{"formula": "MnCoGeSi", "sg": "P21", "xc": "MACE-MPA-0 (machine-learned potential)", "average volume per atom [Å^3/atom]": 11.9}
{"formula": "Al₃P₂As", "sg": "P3m1", "xc": "DFT (LDA)", "average volume per atom [Å^3/atom]": 20.9}
{"formula": "klockmannite CuSe", "sg": "P63/mmc", "case": "+3% biaxial strain in the (0001) plane", "xc": "MACE-MPA-0 (machine-learned potential)", "average volume per atom [Å^3/atom]": 21.5, "experiment": "unstrained CuSe (P63/mmc): volume 19.31 Å³/atom (diffraction)"}
{"formula": "InGa₂P₃", "sg": "P3m1", "case": "uniaxially strained by -3% along [0001]", "xc": "GFN1-xTB (tight binding)", "average volume per atom [Å^3/atom]": 23.1}
{"formula": "SnSi₆C₇", "sg": "R3m", "case": "(0001) in-plane biaxial strain of +2%", "xc": "DFT-r2SCAN", "average volume per atom [Å^3/atom]": 11.5}
{"formula": "Cd₂SeTe", "sg": "P6̄m2", "xc": "WC", "average volume per atom [Å^3/atom]": 24.9}
{"formula": "HfTiC₂O₈", "sg": "I4̄m2", "case": "external pressure of 1.5 GPa", "xc": "DFT-PBEsol", "average volume per atom [Å^3/atom]": 8.7}
{"formula": "AlB2-type VB2", "sg": "P6/mmm", "case": "-3% biaxial strain in the (0001) plane", "xc": "DFT-PBE", "average volume per atom [Å^3/atom]": 7.5, "experiment": "unstrained VB2 (P6/mmm): volume 7.82 Å³/atom (diffraction)"}
{"formula": "Ba₂CuMoSe₆", "sg": "I4/m", "xc": "PET-OMat-S (machine-learned potential)", "average volume per atom [Å^3/atom]": 26.7}
{"formula": "TiCr₂Ga₆", "sg": "C222", "xc": "DFT-PBE", "average volume per atom [Å^3/atom]": 15.9}
{"formula": "KNaGeAs2", "sg": "Ima2", "case": "-1% biaxial strain in the (001) plane", "xc": "PET-OMAD-S+D3(BJ) (machine-learned potential)", "average volume per atom [Å^3/atom]": 25.7}
{"formula": "CdI₂", "sg": "R3̄m", "xc": "r2SCAN+rVV10", "average volume per atom [Å^3/atom]": 35.9, "experiment": "CdI2 (P3m1): volume 35.47 Å³/atom (diffraction)"}
{"formula": "La₄YLuO₉", "sg": "Cm", "case": "(100) in-plane biaxial strain of +1%", "xc": "DFT-PBEsol", "average volume per atom [Å^3/atom]": 15.1}
{"formula": "SnGeSi10", "sg": "Cm", "xc": "GFN1-xTB (tight binding)", "average volume per atom [Å^3/atom]": 22.8}
{"formula": "gray As", "sg": "R3̄m", "case": "uniaxially strained by +2.4% along [11̄00]", "xc": "SevenNet-l3i5+D3(BJ) (machine-learned potential)", "average volume per atom [Å^3/atom]": 21.3, "experiment": "unstrained As (R-3m): volume 21.52 Å³/atom (299 K, diffraction)"}
{"formula": "WMo₃Ir₂Pt₂", "sg": "Pmm2", "case": "uniaxially strained by +3.6% along [010]", "xc": "DFT-PBEsol", "average volume per atom [Å^3/atom]": 15.0}
{"formula": "Ta₅Pt₃Si₈", "sg": "Pm", "case": "(001) in-plane biaxial strain of +1.5%", "xc": "PET-OMAD-S (machine-learned potential)", "average volume per atom [Å^3/atom]": 15.1}
{"formula": "HfZrO4", "sg": "Pc", "case": "-1.5% biaxial strain in the (001) plane", "xc": "DFT-PBEsol", "average volume per atom [Å^3/atom]": 10.8}
{"formula": "Hg₂SeTe", "sg": "R3m", "case": "uniaxially strained by +1% along [0001]", "xc": "PET-OMat-S (machine-learned potential)", "average volume per atom [Å^3/atom]": 34.1}
{"formula": "Ta₂O₅", "sg": "I4/mmm", "xc": "DFT (LDA)", "average volume per atom [Å^3/atom]": 18.6, "experiment": "Ta2O5 (Pmmm): volume 12.73 Å³/atom (diffraction)"}
{"formula": "TaPtSe4", "sg": "P2/m", "xc": "r2SCAN+rVV10", "average volume per atom [Å^3/atom]": 22.8}
{"formula": "NiCuAl₂", "sg": "P4/mmm", "case": "uniaxially strained by +3% along [001]", "xc": "revPBE", "average volume per atom [Å^3/atom]": 13.0}
{"formula": "gamma′-Co₄N", "xc": "PET-OMat-S (machine-learned potential)", "average volume per atom [Å^3/atom]": 10.3}
{"formula": "In₇GaTeSe₇", "sg": "P3m1", "xc": "rev-vdW-DF2", "average volume per atom [Å^3/atom]": 29.9}
{"formula": "Sr₂ZrTiO₆", "sg": "I4/m", "xc": "PET-MAD-S 1.6 (machine-learned potential)", "average volume per atom [Å^3/atom]": 12.9}
{"formula": "HfZrNb₄N₆", "sg": "C2/m", "xc": "PW91", "average volume per atom [Å^3/atom]": 11.3}
{"formula": "Sb₂STe₂", "sg": "R3m", "case": "external pressure of 1.5 GPa", "xc": "PBE+D3", "average volume per atom [Å^3/atom]": 28.7}
{"formula": "SnMgO₂", "sg": "P4mm", "xc": "DFT (LDA)", "average volume per atom [Å^3/atom]": 16.8}
{"formula": "rock-salt GeTe", "sg": "Fm-3m", "case": "at 4 GPa", "xc": "WC", "average volume per atom [Å^3/atom]": 25.1, "experiment": "GeTe (Fm-3m) at ambient pressure: volume 26.81 Å³/atom (diffraction)"}
{"formula": "GeSi2N4", "sg": "P21/m", "xc": "PET-OMAD-S (machine-learned potential)", "average volume per atom [Å^3/atom]": 11.1}
{"formula": "Al₂SbAs", "sg": "P3m1", "xc": "DFT-PBE", "average volume per atom [Å^3/atom]": 26.7}
{"formula": "In₃GaN₄", "sg": "P4̄3m", "xc": "PBE+D3", "average volume per atom [Å^3/atom]": 14.9}